Calculated properties

Hf incorporated on the Y sublattice (Hf(Y)) (10-fold site) in rhombohedral Y3Pd2 (R-3) (1 in every 18 substituted) was studied in r2SCAN+SOC (remark: doubtful: it includes the strain energy of another functional's geometry), where its substitution energy E_sub equals 0.74 eV. tetragonal LaCo2As2 (I4/mmm) was studied in DFT (PBEsol), where its formation enthalpy equals -0.79 eV/atom. Within TPSS, a neutral Se-site vacancy (V(Se)) (next to 1 Cd and 3 Hg) in monoclinic ordered Cd0.6Hg0.4Se0.4Te0.6 (Cm) (30-atom supercell, referenced to the pure elements) (remark: doubtful: it includes the strain energy of another functional's geometry) is found to have a defect formation enthalpy ΔH_f of 1.33 eV. Within r2SCAN+D3(BJ)-ATM, Re incorporated on the Al sublattice (Re(Al)) in B2 rhodium aluminide (1 in every 16 substituted) is found to have a near-Fermi-level density of states (DOS, window half-width ≈ 0.4 eV) of 0.399 states/eV per atom, a DOS spin polarization near E_F of 14.42 %, a total spin magnetic moment of the cell of 3.357 Bohr magnetons and a maximum local spin moment of 1.733 Bohr magnetons. A (010) film of YbF3 (about 10 Å thick, with Br for the outermost F) was studied in DFT (r2SCAN) (remark: doubtful: the gap is so narrow that the bands may be crossed or inverted; 4f levels left out), where its computed E_g^dir equals 0.059 eV. A neutral Se-site vacancy (V(Se)) in tetragonal Pd3NiSe4 (P4_2/m) (32-atom supercell, referenced to the pure elements) was studied in hybrid DFT (HSE06) (remark: doubtful: it includes the strain energy of another functional's geometry), where its defect formation enthalpy ΔH_f equals 3.40 eV. Within DFT (r2SCAN), a (100) film of Y2GaSi2 (about 8 Å thick (on the ordered crystal's own axes)) is found to have a vacuum work function of 3.53 eV. Within r2SCAN+D3(BJ)-ATM, a neutral Sr-site vacancy (V(Sr)) in double perovskite Sr2LuNbO6 (40-atom host supercell) is found to have a total spin magnetic moment of the cell of 2 Bohr magnetons and a maximum local spin moment of 0.223 Bohr magnetons. Within DFT (r2SCAN), C incorporated on the N sublattice (C(N)) (site 2 of 7) in rhombohedral Sc4Al3N7 (R3m) (14.3% C-doped) (remark: doubtful) is found to have a total spin magnetic moment of the cell of 0.070 Bohr magnetons and a maximum local spin moment of 0.053 Bohr magnetons. Within OFR2, tetragonal MoPt3 (P4/mmm) is found to have a near-Fermi-level density of states (DOS, window half-width ≈ 0.4 eV) of 0.820 states/eV per atom. Bi incorporated on the Hf sublattice (Bi(Hf)) (4-fold site) in tetragonal Hf3Ge2 (P4/mbm) (1 in every 18 substituted) was studied in DFT (r2SCAN), where its near-Fermi-level density of states (DOS, window half-width ≈ 0.4 eV) equals 0.521 states/eV per atom. Within r2SCAN+SOC, orthorhombic ordered SrAg2Sb0.5As1.5 (C222) is found to have a near-Fermi-level density of states (DOS, window half-width ≈ 0.4 eV) of 0.236 states/eV per atom. Within N12-SX, trigonal Bi2Se3 (bismuth selenide) (P-3m1) is found to have a computed band-gap energy of 1.18 eV. Experiment gives Bi2Se3 (trigonal layered, R-3m) a band gap of 0.2 eV (optical measurement). Within SG4, Ir incorporated on the Ru sublattice (Ir(Ru)) in tetragonal MoRu4Al3 (I4/mmm) (1 in every 16 substituted) is found to have a substitution energy E_sub of -0.57 eV. Br incorporated on the O sublattice (Br(O)) (site 1 of 5) in triclinic CaGe2O5 (1 in every 20 substituted) was studied in WC (remark: doubtful: it includes the strain energy of another functional's geometry), where its substitution energy E_sub equals 4.71 eV. Se incorporated on the Br sublattice (Se(Br)) (6-fold site) in tetragonal CsLi2BaBr5 (P4/mmm) (1 in every 20 substituted) was studied in hybrid DFT (HSE06), where its total spin magnetic moment of the cell equals 1 Bohr magnetons and its maximum local spin moment equals 0.591 Bohr magnetons. A (100) slab of orthorhombic NiSi2P3 (Imm2) (slab thickness = 5.2 Å) was studied in DFT (PBEsol), where its near-Fermi-level density of states (DOS, window half-width ≈ 0.2 eV) equals 0.537 states/eV per atom. A (001) slab of monoclinic NiCu2Sn4 (C2/m) (slab thickness = 10.3 Å) was studied in DFT (r2SCAN), where its surface energy equals 0.70 J/m². Zr incorporated on the Nb sublattice (Zr(Nb)) in trigonal NbWCo4 (P-3m1) (1 in every 6 substituted) was studied in DFT (r2SCAN), where its substitution energy E_sub equals -0.14 eV. Within r2SCAN+rVV10, Y incorporated on the Sr sublattice (Y(Sr)) (next to 10 Ca and 2 Sr) in orthorhombic ordered Sr0.375Ca0.625 (Cmmm) (16.7% Y-doped) is found to have a near-Fermi-level density of states (DOS, window half-width ≈ 0.4 eV) of 1.208 states/eV per atom. Hf3IrAu2Al3 (P-62m) was studied in DFT (PBEsol), where its V/N equals 17.5 A^3/atom. A (0001) slab of rhombohedral Ti3Mo2 (R-3m) (slab thickness = 18.3 Å) was studied in r2SCAN+SOC, where its near-Fermi-level density of states (DOS, window half-width ≈ 0.2 eV) equals 1.146 states/eV per atom. monoclinic Hf2WAlGa2 (C2/m) was studied in DFT (r2SCAN), where its near-Fermi-level density of states (DOS, window half-width ≈ 0.4 eV) equals 0.504 states/eV per atom, its Hill-averaged shear modulus G_H equals 98.84 GPa, its aggregate Young's modulus Y (VRH) equals 245.2 GPa, its Hf2WAl3–Hf2WGa3 mixing energy (R-3m endmembers as reference) equals -9.976 meV/atom, its VRH Poisson's ratio equals 0.241 and its longitudinal wave velocity of the polycrystalline aggregate equals 5.029 km s⁻¹. Within DFT (r2SCAN), Ti incorporated on the Nb sublattice (Ti(Nb)) (next to 12 Nb, 1 Pd and 1 W) in tetragonal Nb6WPd (I4/mmm) (1 in every 24 substituted) is found to have a substitution energy E_sub of -0.05 eV.